Calculated properties

- CuAu-ordered Ga0.5Al0.5As (space group P-4m2, No. 115): DFT (PBEsol) D_calc 4.486 g/cc, nearest-neighbor distance averaged over all atoms 2.456 Å, a-axis length 4.017 Å, c-axis length 5.657 Å, ⟨d⟩ from the As site to its 4 NNs 2.456 Å
- K3Co2Cl7 (space group I4/mmm): HSE06 hybrid DFT total magnetic moment per atom 0.50 Bohr magnetons per atom
- Al2B3N3P2 (space group Cm, No. 8): DFT (PBEsol) theoretical band-gap energy 0.74 eV
- CdSnO3 (space group Pnma): SevenNet-0 (machine-learned potential) cell volume per atom 12.7 Å³ per atom
- AlB4N3Sb2 (space group Cm, No. 8): r²SCAN+D3(BJ) (remark: doubtful: the gap is so narrow that the bands may be crossed or inverted) theoretical band-gap energy 0.12 eV
- α-Si3N4, -1.6% uniaxial strain along [11-20]: DFT (PBE) a-axis length 7.805 Å, c-axis length 5.678 Å, D_calc 3.143 g/cc, nearest-neighbor distance averaged over all atoms 1.735 Å, shortest center-to-vertex distance in the Si coordination polyhedron 1.729 Å, longest Si bond length in the first coordination shell 1.760 Å [observed: unstrained Si3N4 (α, P31c): a = 7.748, c = 5.618 Å (298 K), density 3.2 g/cm³ (ceramic, hot pressed)]
- YGaN2 (space group R-3m, No. 166): DFT (PBE) static dielectric constant κ 62.6
- VNb2CN2 (space group P3m1): r2SCAN meta-GGA formation enthalpy -0.97 eV/atom
- KHgSb (space group P63/mmc), -3% uniaxial strain along [1-100]: DFT (PBE) strain energy 4.046 meV atom⁻¹, axial stress under uniaxial loading (tensile positive) -1.287 GPa
- Fe2GeS4 (space group Fd-3m, No. 227), -0.8% biaxial strain in the (001) plane: DFT (PBE) theoretical band-gap energy 0.00 eV [observed: unstrained Fe2GeS4 (Pnma): band gap 1.36 eV (direct)]
- Cs2Pb2Cl3Br3 (space group P-4m2, No. 115): PBEsol+D3 directionally averaged hole effective mass (harmonic mean) 0.149 m_0
- MoSe2, nanosheet: DFT (PBE) a-axis length 3.318 Å, nearest-neighbor distance averaged over all atoms 2.541 Å, thickness excluding van der Waals radii 3.339 Å
- ordered FeAs0.5Sb0.5 (space group Amm2, No. 38), +3% biaxial strain in the (001) plane, other dimensions held: DFT (PBEsol) total magnetic moment per atom 0.64 Bohr magnetons per atom
- purple plague (Al2Au) (space group Fm-3m, No. 225): DFT (PBEsol) cell volume per atom 18.1 Å³ per atom [observed: volume 18.00 Å³/atom (diffraction)]
- Hg3Ga (space group P63/mmc, No. 194): DFT (PBE) cell volume per atom 25.0 Å³ per atom
- ordered NaBr0.75Cl0.25 (space group Pm-3m, No. 221), +2% biaxial strain in the (001) plane: HSE06@PBE theoretical band-gap energy 5.44 eV